Within PBE+U, the bismuth chromium molybdenum oxide BiCrMoO<sub>6</sub> (P4<sub>2</sub>nm, tetragonal) is found to have a highest spin magnetic moment among all atomic sites of 2.930 μB.
the Mo-Co-Ni compound Mo<sub>4</sub>CoNi (R-3m, rhombohedral) was studied in LDA (remark: doubtful), where its highest spin magnetic moment among all atomic sites equals 0.000 μB.
Within GGA-PBE, the titanium vanadium oxide Ti<sub>3</sub>VO<sub>8</sub> (Immm, orthorhombic) is found to have a highest spin magnetic moment among all atomic sites of 0.853 μB.
Li4FeF7 (F-43m) was studied in r²SCAN, where its highest spin magnetic moment among all atomic sites equals 4.320 μB.
Within HSE03, Sb<sub>2</sub>RuFeO<sub>6</sub> (C2/m, monoclinic) is found to have a highest spin magnetic moment among all atomic sites of 4.001 μB.
the sodium chromium oxide Na<sub>3</sub>CrO<sub>3</sub> (P2<sub>1</sub>3, cubic) was studied in r²SCAN, where its highest spin magnetic moment among all atomic sites equals 2.730 μB.
Within GGA-PBEsol, the potassium iron telluride KFeTe<sub>2</sub> (C2/c, monoclinic) (-1.5% biaxial strain parallel to (010)) is found to have a highest spin magnetic moment among all atomic sites of 2.808 μB.
rhodochrosite (manganous carbonate) (-1.5% biaxial strain in (10-10), no Poisson relaxation) was studied in SCAN, where its highest spin magnetic moment among all atomic sites equals 4.543 μB. Experimentally, unstrained MnCO3 (calcite, R-3c) has an ordered moment of 5 μB (for Mn).
Within PBE+U, layered Li<sub>2</sub>MnO<sub>3</sub> (C2/m, monoclinic) is found to have a highest spin magnetic moment among all atomic sites of 2.919 μB. In experiments on it, the ordered moment is 2.296 μB (single crystal, for Mn, 10 K, single-crystal neutron diffraction).
Within GGA-PBEsol, O3-NaCrO2 (R-3m) is found to have a highest spin magnetic moment among all atomic sites of 2.705 μB.
A two-dimensional (2D) nanosheet of VS<sub>2</sub> (vanadium(IV) sulfide) (biaxially strained in plane by +3%) was studied in HSE, where its highest spin magnetic moment among all atomic sites equals 1.103 μB.
Within GGA-PBE, MgMn2Se4 (Fd-3m) is found to have a highest spin magnetic moment among all atomic sites of 2.165 μB.
Within PBE+U, RbK2Fe3F9 (P63/mmc) is found to have a highest spin magnetic moment among all atomic sites of 3.800 μB.
the Al-Mo compound Al<sub>2</sub>Mo (Fm-3m, cubic) was studied in GGA-PBE (remark: doubtful), where its highest spin magnetic moment among all atomic sites equals 1.113 μB.
Within PBE+U, Rb2V2Sb2O7 (P-3m1) is found to have a highest spin magnetic moment among all atomic sites of 1.830 μB.
Li<sub>6</sub>FeCl<sub>8</sub> Suzuki phase was studied in GGA-PBE, where its highest spin magnetic moment among all atomic sites equals 3.409 μB.
O3-potassium chromium disulfide (FM ordering) was studied in GGA-PBE, where its highest spin magnetic moment among all atomic sites equals 2.952 μB. Experiment gives KCrS2 (R-3m) an ordered moment of 3.04 μB (for Cr, powder neutron diffraction).
Within r²SCAN, the lithium vanadium fluoride LiVF<sub>5</sub> (C2/c, monoclinic) (FM ordering) is found to have a highest spin magnetic moment among all atomic sites of 0.791 μB.
the vanadium molybdenum indium oxide V<sub>2</sub>Mo<sub>4</sub>InO<sub>17</sub> (P-3m1, trigonal) was studied in PBE+U, where its highest spin magnetic moment among all atomic sites equals 0.740 μB.
Within rSCAN, the rubidium lithium osmium oxide Rb<sub>2</sub>LiOs<sub>2</sub>O<sub>6</sub> (R-3, rhombohedral) is found to have a highest spin magnetic moment among all atomic sites of 0.427 μB.
Within LDA+U, CuGe<sub>2</sub>Pb<sub>3</sub>O<sub>6</sub> (P4mm, tetragonal) is found to have a highest spin magnetic moment among all atomic sites of 0.137 μB.
Sr2GaMnO5F (Pmmm) was studied in r²SCAN (remark: not the ground state), where its highest spin magnetic moment among all atomic sites equals 2.443 μB.
MnP-type FeAs (Pnma) (-0.75% biaxial strain in the (100) plane) was studied in GGA-PBEsol, where its highest spin magnetic moment among all atomic sites equals 0.890 μB, its energy relative to the unstrained structure equals 1.329 meV atom⁻¹ and its mean in-plane stress σ<sub>∥</sub> (positive = tensile) equals -2.159 GPa. In experiments on unstrained FeAs (MnP type, Pnma), the ordered moment is 0.5 μB (for Fe, double helix magnetic order).
Within HSE, ilmenite-type manganese metastannate (R-3, rhombohedral) (+1.5% biaxial strain parallel to (0001)) is found to have a highest spin magnetic moment among all atomic sites of 4.579 μB.
Within PBE+U, NaNiSbO<sub>4</sub> (Imma, orthorhombic) is found to have a highest spin magnetic moment among all atomic sites of 1.780 μB.
Within r²SCAN, the sodium titanium manganese oxide Na<sub>4</sub>Ti<sub>3</sub>Mn<sub>2</sub>O<sub>12</sub> (P-3, trigonal) is found to have a highest spin magnetic moment among all atomic sites of 2.700 μB.
the cadmium chromium fluoride CdCrF<sub>4</sub> (I4/mcm, tetragonal) (+4.5% [110]/[001] shear strain) was studied in LDA+U, where its highest spin magnetic moment among all atomic sites equals 3.764 μB.
K<sub>2</sub>MoCl<sub>6</sub> (potassium hexachloromolybdate(IV)) (Fm-3m, cubic) was studied in GGA-PBEsol (remark: doubtful), where its highest spin magnetic moment among all atomic sites equals 1.560 μB.
the niobium titanium oxide NbTi<sub>3</sub>O<sub>8</sub> (C2/m, monoclinic) (under uniaxial strain of +2.4% in the [100] direction) was studied in revTPSS, where its highest spin magnetic moment among all atomic sites equals 0.199 μB.
Cd<sub>4</sub>Mn<sub>2</sub>Se<sub>3</sub>Te<sub>3</sub> (Pm, monoclinic) (-3.6% biaxial strain parallel to (001)) was studied in r²SCAN, where its highest spin magnetic moment among all atomic sites equals 4.326 μB.
the zirconium manganese germanide ZrMnGe (Pnma, orthorhombic) was studied in GGA-PBE, where its highest spin magnetic moment among all atomic sites equals 2.760 μB.
Within GGA-PBE, π-Mg<sub>3</sub>FeAl<sub>9</sub>Si<sub>5</sub> is found to have a highest spin magnetic moment among all atomic sites of 0.000 μB.